Cu3PO4 (P-3m1), (0001) surface by DFT-r2SCAN => energy of adsorption of H$_{2}$O at a metal or metalloid ion site -0.44 eV, energy of adsorption of NH$_{3}$ at a metal or metalloid ion site -0.62 eV, ΔΔE_ads(H$_{2}$O − NH$_{3}$) at a metal/metalloid ion site 0.18 eV
orthorhombic La$_{3}$NiIr$_{2}$ (Pnma) by DFT-PBEsol => ΔH$_{f}$ -0.53 eV/atom
wurtzite ZnTe (P63mc) by r2SCAN+rVV10 => mean atomic volume 28.1 Å^3/atom [measured: volume = 27.59 Å³/atom (diffraction)]
CaH2P2O7 (C2/c) by r2SCAN+U ΔSCF, scaled to measurement => predicted lowest Ce³⁺ 4f → 5d excitation energy 4.02 eV
AuBe5-type ZrNi$_{5}$ by DFT-r2SCAN => maximum magnetic moment on an individual atom 0.72 Bohr magnetons, magnetic polarization J 0.25 T, abs(P(E$_{F}$)) 60 %, magnetic energy difference ΔE = E$_{other}$ − E$_{FM}$ (lowest-energy other order) 67 meV per magnetic atom
tetragonal TaPd$_{6}$In (P4/mmm), He interstitial defect by DFT-r2SCAN => M$_{tot}$(host cell + one He atom) − M$_{tot}$(host cell) 0.00 Bohr magnetons
orthorhombic Ni$_{5}$ZrO$_{4}$(BO$_{3}$)$_{2}$ (Pmc2$_{1}$) by r2SCAN+U+rVV10 (remark: the magnetic order is undecided) => maximum magnetic moment on an individual atom 1.67 Bohr magnetons, magnetic polarization J 0.13 T, magnetic energy difference ΔE = E$_{other}$ − E$_{FM}$ (lowest-energy other order) -19 meV per magnetic atom
cubic Ni$_{2}$TiSi (Fm-3m) by DFT-r2SCAN => mean atomic volume 11.8 Å^3/atom